compound  space group  case  functional  remark  atomic volume [Å3/atom]  experiment
V2InLuO8  I-4m2  -  MS-B86bl  -  12.9  -
SnTiO4  I4_1/amd  -  r2SCAN meta-GGA  -  12.1  -
NiAs-type AlAs  -  -  AM05  -  18.2  AlAs (F-43m): volume 22.67 Å³/atom (diffraction)
Zn2MnBa2As2O2  I4/mmm  -  DFT (PBEsol)  -  18.4  -
BaAuAs  P-6m2  -  rSCAN  -  27.9  -
AgAuMg2  P4/mmm  -  PET-OMAD-S (machine-learned potential)  -  17.4  -
SnTe  P3m1  -  r2SCAN+rVV10  -  35.6  SnTe (Fm-3m): volume 31.55 Å³/atom (diffraction)
scheelite-type HfSiO4  I41/a  -2.4% biaxial strain in the (110) plane  DFT (PBEsol)  -  9.4  unstrained HfSiO4 (I41/amd): volume 10.73 Å³/atom (diffraction)
SnGaInCdAs4  I-4  -  r2SCAN meta-GGA  -  26.9  -
AlPS4  I-4  -2% biaxial strain in the (001) plane  PET-OMAD-S (machine-learned potential)  -  21.6  unstrained AlPS4 (P222): volume 23.99 Å³/atom (diffraction)
WSi  P4/nmm  uniaxial strain ε = +1% along [100]  OFR2  -  14.0  -
Rh2CaGe2  I4/mmm  -  DFT (PBEsol)  -  17.5  -
Zn2BeSe2Te  P3m1  -  HSE06 hybrid DFT  -  22.9  -
Pd3Mg2Si  R-3m  -  r2SCAN meta-GGA  -  16.0  -
MoHf2C3  C2/m  -  r2SCAN+SOC  -  11.7  -
Cu7Ag  P4/mmm  -  AM05  -  12.1  -
CdLi2I4  I-42m  -  DFT (PBEsol)  -  35.6  -
Rb2H2S  C2/c  -  DFT (PBEsol)  -  22.6  -
Ga3MgBa  F222  -  OFR2  -  22.8  -
GaBaN  P4/nmm  -  DFT-LDA  -  20.6  -
ordered Sn0.125Si0.375Ge0.5  Pm  -  DFT (PBEsol)  -  23.0  -
PbZnBa2  Fm-3m  -  HSE06 hybrid DFT  -  37.8  -
Ba2TaSnO6  P4/mmm  at 8 GPa  r2SCAN-L  -  13.8  -
zincblende MgSe  F-43m  ε_biax = +0.8% in the (001) plane  DFT (PBEsol)  -  26.3  -
Hf2AlSi2  Immm  +0.8% biaxial strain in the (010) plane  SG4  -  16.5  -
In6NP2As3  P3m1  -  LC-ωPBE  -  23.9  -
NbTa3CN3  P3m1  -  r2SCAN meta-GGA  -  10.9  -
Al4PtNi  P4/mmm  -  r2SCAN+rVV10  -  16.0  -
Na2TiCrTe4  P2/m  -  r2SCAN meta-GGA  -  26.9  -
SrSe3  P-421m  -  WC  -  24.7  -
ReNb3S8  R3m  -  GFN1-xTB (tight binding)  doubtful: it relaxed to a cell whose proportions differ from the given one's by over 8%  15.5  -
GaZn2Ru  P6_3/mmc  -  HSE06 hybrid DFT  -  15.4  -